R-phase BFO, at 4 gigapascals by PBEsol+U → theoretical minimum direct band gap 2.433 eV
Ta3NbO10 in Pm, (001) biaxial strain, ε = +2% by PBE+rVV10L → theoretical minimum direct band gap 2.899 eV
Lu2Si2O7 (lutetium pyrosilicate) in C2/m, (001) biaxial strain, ε = +3% by optB88-vdW → theoretical minimum direct band gap 4.459 eV [observed: unstrained Lu2Si2O7 (C2/m): optical gap 7.15 eV (10 K, exciton peak in synchrotron VUV luminescence excitation)]
W2Mo2S7Se in P3m1, -1% biaxial strain in the (0001) plane by HSE06@PBE → theoretical minimum direct band gap 2.209 eV